[r²SCAN] rhombohedral NaAlSi3As2 in No. 160: mean atomic volume = 23 Å³ per atom
[r2SCAN+U] Na2NiSnO4 in C2/m: mean atomic volume = 11 Å³ per atom
[r²SCAN] tetragonal LaGaN2 in No. 122: mean atomic volume = 15 Å³ per atom
[r²SCAN] tetragonal MgGa2SiN4 in No. 121: mean atomic volume = 11 Å³ per atom
[r2SCAN+rVV10] trigonal Te3S in No. 152: mean atomic volume = 31 Å³ per atom
[r²SCAN] trigonal ordered Cd0.5Zn0.5Se in No. 156: mean atomic volume = 26 Å³ per atom
[r2SCAN+rVV10] tetragonal Hg2GeTe4 in No. 121: mean atomic volume = 34 Å³ per atom
[optB86b-vdW] tetragonal LiThSb2 in No. 129: mean atomic volume = 25 Å³ per atom
[r²SCAN] tetragonal CuBe7Al in No. 109: mean atomic volume = 9 Å³ per atom
[r²SCAN] orthorhombic LiTiO2 in No. 59: mean atomic volume = 9 Å³ per atom
[r2SCAN+rVV10] In3AlGeSiAs4 in Pmn21: mean atomic volume = 25 Å³ per atom
[r²SCAN] tetragonal SrCu9Ge4 in No. 140: mean atomic volume = 14 Å³ per atom; vs experiment: volume = 14.55 Å³/atom (diffraction)
[r²SCAN] rhombohedral TmTa5B12 in No. 166: mean atomic volume = 9 Å³ per atom
[r²SCAN] MgHg6 in R-3: mean atomic volume = 25 Å³ per atom
[r2SCAN+rVV10] cubic Pd6TeS8 in No. 225: mean atomic volume = 23 Å³ per atom
[r²SCAN] LiAgGa2Se4 in I-4: mean atomic volume = 24 Å³ per atom